Calculated properties

According to DFT-HSE06, a neutral P-site vacancy (V$_\text{P}$) (site 1 of 6) in In$_{3}$Al$_{4}$P$_{6}$As in Cm, no. 8 (supercell size: 42 atoms) has a theoretical maximum gap around the Fermi energy of 1.503 eV and a theoretical highest occupied to lowest unoccupied eigenvalue gap of 0.000 eV. According to AM05, neutral Mg on the Y site (Mg$_\text{Y}$) in MgY$_{2}$SiO$_{6}$ in R-3, no. 148 (supercell size: 40 atoms) has a theoretical maximum gap around the Fermi energy of 5.344 eV and a theoretical highest occupied to lowest unoccupied eigenvalue gap of 0.000 eV. At the GW (G₀W₀@r2SCAN) level, a Ni-on-Ge substitution (Ni$_\text{Ge}$) in alpha-quartz GeO$_{2}$ (16.7% Ni substitution) shows a theoretical maximum gap around the Fermi energy of 1.525 eV and a theoretical highest occupied to lowest unoccupied eigenvalue gap of 1.525 eV. When undoped GeO2 (hexagonal, quartz type, P3121) is measured, the band gap is 6.6 eV. At the HSEsol level, a Bi-on-La substitution (Bi$_\text{La}$) in a sheet of LaFI$_{2}$ (on 1 of 9 sublattice sites) shows a theoretical maximum gap around the Fermi energy of 3.776 eV and a theoretical highest occupied to lowest unoccupied eigenvalue gap of 3.776 eV. At the DFT-HSE06 level, a neutral F-site vacancy (v$_\text{F}$) in CsVF$_{3}$ in Pm-3m, no. 221 (supercell size: 40 atoms) shows a theoretical maximum gap around the Fermi energy of 1.750 eV, a theoretical highest occupied to lowest unoccupied eigenvalue gap of 1.750 eV, a total spin magnetic moment of the cell of 1 Bohr magnetons and a maximum site-projected spin moment of 2.610 Bohr magnetons. At the HSEsol level, Sr3CoRuO6 in R-3c shows a theoretical maximum gap around the Fermi energy of 1.582 eV, a theoretical highest occupied to lowest unoccupied eigenvalue gap of 1.582 eV and a maximum site-projected spin moment of 2.716 Bohr magnetons. According to AM05, an O-on-N substitution (O$_\text{N}$) (site 3 of 3) in ordered In$_{0.4}$Al$_{0.6}$N in I-4m2, no. 119 (on 1 of 25 sublattice sites) has a theoretical maximum gap around the Fermi energy of 1.273 eV and a theoretical highest occupied to lowest unoccupied eigenvalue gap of 0.000 eV. According to DFT-PBEsol, Ba$_{2}$YO$_{3}$F in P4/nmm, no. 129 has a theoretical maximum gap around the Fermi energy of 3.418 eV and a theoretical highest occupied to lowest unoccupied eigenvalue gap of 3.418 eV. At the HSE06+D3(BJ) level, ordered Sn$_{0.8}$Ge$_{0.2}$Se$_{2}$ in P-3m1, no. 164 shows a theoretical maximum gap around the Fermi energy of 0.754 eV and a theoretical highest occupied to lowest unoccupied eigenvalue gap of 0.754 eV. At the HSE06+D3(BJ) level, HfZrSn$_{2}$S$_{8}$ in P2/m, no. 10 shows a theoretical maximum gap around the Fermi energy of 0.792 eV and a theoretical highest occupied to lowest unoccupied eigenvalue gap of 0.792 eV. According to DFT-HSE06, a Cr-on-Nb substitution (Cr$_\text{Nb}$) in KNbO$_{3}$ in P4mm, no. 99 (25% Cr substitution) has a theoretical maximum gap around the Fermi energy of 1.909 eV, a theoretical highest occupied to lowest unoccupied eigenvalue gap of 1.909 eV, a total spin magnetic moment of the cell of 1 Bohr magnetons and a maximum site-projected spin moment of 1.094 Bohr magnetons. According to HISS, Ge$_{2}$Bi$_{2}$Te$_{5}$ in R3m, no. 160 has a theoretical maximum gap around the Fermi energy of 0.519 eV and a theoretical highest occupied to lowest unoccupied eigenvalue gap of 0.519 eV. At the DFT-PBEsol level, a Hg-on-Ga substitution (Hg$_\text{Ga}$) (site 1 of 3) in InGa$_{3}$Al$_{2}$N$_{6}$ in P3m1, no. 156 (on 1 of 12 sublattice sites) shows a theoretical maximum gap around the Fermi energy of 0.966 eV and a theoretical highest occupied to lowest unoccupied eigenvalue gap of 0.000 eV. At the TASK level, PbN3Cl in P2_1/m shows a theoretical maximum gap around the Fermi energy of 3.941 eV and a theoretical highest occupied to lowest unoccupied eigenvalue gap of 3.941 eV. According to DFT-HSE06, an Al-on-Cd substitution (Al$_\text{Cd}$) in CsMg$_{2}$Cd$_{2}$As$_{3}$ in Pmmm, no. 47 (on 1 of 8 sublattice sites) has a theoretical maximum gap around the Fermi energy of 0.849 eV and a theoretical highest occupied to lowest unoccupied eigenvalue gap of 0.000 eV. At the DFT-HSE06 level, a Ru-on-Fe substitution (Ru$_\text{Fe}$) (site 3 of 3) in W$_{2}$Fe$_{3}$Al$_{2}$ in R3m, no. 160 (on 1 of 12 sublattice sites) shows a theoretical maximum gap around the Fermi energy of 0.419 eV and a theoretical highest occupied to lowest unoccupied eigenvalue gap of 0.419 eV. According to DFT-HSE06, a Pb-on-Nb substitution (Pb$_\text{Nb}$) in fergusonite LaNbO$_{4}$ (on 1 of 4 sublattice sites) has a theoretical maximum gap around the Fermi energy of 3.355 eV, a theoretical highest occupied to lowest unoccupied eigenvalue gap of 0.189 eV, a total spin magnetic moment of the cell of 1 Bohr magnetons and a maximum site-projected spin moment of 0.296 Bohr magnetons. In experiments on LaNbO4 (C2/c), the optical gap is 4.35 eV (from a fit that allows for excitons, at an unstated temperature, by diffuse reflectance, on a powder). According to DFT-HSE06, a P-on-O substitution (P$_\text{O}$) in BaLu$_{2}$O$_{4}$ in I4$_{1}$/amd, no. 141 (on 1 of 16 sublattice sites) has a theoretical maximum gap around the Fermi energy of 1.718 eV, a theoretical highest occupied to lowest unoccupied eigenvalue gap of 1.335 eV and a total spin magnetic moment of the cell of 1 Bohr magnetons. At the DFT-HSE06 level, a neutral Tl-site vacancy (V$_\text{Tl}$) (site 2 of 2) in Tl$_{2}$BiAsTe$_{4}$ in P2/m, no. 10 (supercell size: 32 atoms) shows a theoretical maximum gap around the Fermi energy of 0.588 eV and a theoretical highest occupied to lowest unoccupied eigenvalue gap of 0.000 eV. According to DFT (LDA), a neutral O-site vacancy (V$_\text{O}$) (4-fold site) in In$_{6}$ReO$_{12}$ in R-3, no. 148 (supercell size: 38 atoms) (remark: doubtful) has a theoretical maximum gap around the Fermi energy of 0.683 eV. According to DFT-HSE06, K$_{2}$ZrF$_{6}$ in C2/c, no. 15 has a theoretical maximum gap around the Fermi energy of 8.082 eV and a theoretical highest occupied to lowest unoccupied eigenvalue gap of 8.082 eV. At the rVV10 level, a Cl-on-Br substitution (Cl$_\text{Br}$) in PdSe$_{6}$Br$_{2}$ in P-1, no. 2 (on 1 of 6 sublattice sites) shows a theoretical maximum gap around the Fermi energy of 0.572 eV and a theoretical highest occupied to lowest unoccupied eigenvalue gap of 0.572 eV. At the ωB97X level, orthorhombic perovskite SrZrO$_{3}$ in Pnma, no. 62 shows a theoretical maximum gap around the Fermi energy of 10.53 eV and a theoretical highest occupied to lowest unoccupied eigenvalue gap of 10.53 eV. At the DFT (LDA) level, a S-on-Se substitution (S$_\text{Se}$) in Cs$_{2}$CaSe$_{2}$ in C2/c, no. 15 (on 1 of 12 sublattice sites) shows a theoretical maximum gap around the Fermi energy of 1.869 eV and a theoretical highest occupied to lowest unoccupied eigenvalue gap of 1.869 eV.